Calculated properties

Crystal & Symmetry & Case & experiment & Method & Remark & Result \\
\hline
TiNbSi2As2 & P4mm & - & - & rev-vdW-DF2 & - & density of states within about 0.2 eV of the Fermi energy 0.316 states/eV per atom \\
HgIn4P4Se & R3m & - & - & r2SCAN & - & atomic volume 26.4 Å³ per atom \\
rock-salt InP & Fm-3m & -1.5% uniaxial strain along [111] & - & r2SCAN & - & density of states within about 0.2 eV of the Fermi energy 0.497 states/eV per atom; average vF 7.029 10⁵ m/s; E_strain 1.558 meV atom⁻¹; uniaxial stress (tension positive) -1.529 GPa \\
SrPb5Te6 & C2/m & - & - & rev-vdW-DF2 & - & CBM effective mass 0.16 m₀ \\
magnesium oxide & R-3m & - & MgO (rocksalt, Fm-3m): highest zone-centre phonon 401 cm⁻¹ (powder, IR absorption) & r2SCAN & without LO-TO splitting & highest-frequency Γ mode without LO–TO splitting 711 cm⁻¹ \\
MoAu6Al & P4/mmm & - & - & PET-OMat-S (machine-learned potential) & not the ground state & atomic volume 17.5 Å³ per atom \\
InCdF3 & Pm-3m & in the InZnF3 lattice & - & evGW@r²SCAN & - & calculated VBM–CBM gap 5.42 eV \\
ordered PbGe0.25Sn0.75 & Cmm2 & +2.4% [001] uniaxial strain & - & r2SCAN & - & atomic volume 37.1 Å³ per atom \\